rSCAN run on MoTaO4 (Pm, no. 6), isolated sheet, 1 layer finished: work function = 7.55 eV
DFT (PBE) run on GeSi3C3Sn (R3m), (11-20) surface, 5.0 Å film finished: work function = 4.43 eV
DFT (PBEsol) run on BiSbSeTe2, I substitutional on Te (I_Te) (site 2 of 4) in a sheet, 1 in 8 (remark: doubtful) finished: work function = 4.21 eV
DFT (PBE) run on PtPdTe4 (P21/c), (001) surface, 9.9 Å film finished: work function = 4.56 eV
rev-vdW-DF2 run on (11-20) NiCoSi4 surface (R-3m, no. 166), 7.5 Å film finished: work function = 5.12 eV
DFT (PBE) run on (001) VZr3O8 surface (Immm, no. 71), 3.4 Å film finished: work function = 5.32 eV
DFT (PBEsol) run on Ti (P6/mmm), (0001) surface, 7.5 Å film finished: work function = 3.76 eV; vs expt.: Ti (P63/mmc): work function 4.45 eV ((0001) face)
DFT (PBEsol) run on PtNiGeSi (P21/m), (010) surface, 7.1 Å film finished: work function = 4.82 eV
DFT (PBE) run on Al, (111)-oriented film, about 12 Å thick finished: work function = 4.09 eV
DFT (PBEsol) run on (010) TiHfN surface (Cmmm, no. 65), 3.7 Å film finished: work function = 3.80 eV
DFT (PBEsol) run on Hf3Ge2 (P4/mbm), (100) surface, 10.7 Å film finished: work function = 3.95 eV
DFT (PBE) run on (11-20) hexagonal WN surface (P-6m2, no. 187), 7.2 Å film finished: work function = 4.48 eV; vs expt.: WN (phase not stated): work function 5 eV (capacitor top electrode material)
DFT (PBE) run on (110) NiVSi surface (F-43m, no. 216), 5.8 Å film finished: work function = 4.57 eV
r2SCAN+rVV10 run on (010) WPSb surface (Cmc2_1, no. 36), 18.1 Å film finished: work function = 4.89 eV
DFT (r2SCAN) run on HfZr2TaS8, Lu substituting for Zr (site 1 of 2) in a sheet, 1 in 4 finished: work function = 5.31 eV
DFT (PBEsol) run on AlPt, (110)-oriented film, about 13 Å thick, with Ge for the outermost Al finished: work function = 4.62 eV